## CsNdS2 (#194), +3% biaxial strain parallel to (0001), zero out-of-plane strain
PBEsol+SOC results
net magnetization: 0.7 Bohr magnetons per atom

## TiNiCo5 (P4/mmm), on the lattice of TiNiPt5
DFT (PBEsol) results
remark: doubtful
net magnetization: 1.2 Bohr magnetons per atom

## YCo4Ga (F-43m), -3% uniaxial strain along [001]
r2SCAN meta-GGA results
net magnetization: 1.1 Bohr magnetons per atom
experimental value: unstrained YCo4Ga (alloy, P6/mmm): saturation moment per atom 0.7167 μB (4 K, magnetisation to 9 T)

## NbMoSeTe3 (P3m1)
r2SCAN meta-GGA results
net magnetization: 0.1 Bohr magnetons per atom